{"compound": "alpha2-Ti₃Al", "system": "-0.75% (0001) biaxial strain", "method": "r2SCAN", "volume per atom [Å³/atom]": 16.4, "measured": "unstrained Ti3Al (P63/mmc): volume = 16.72 Å³/atom (300 K, diffraction)"}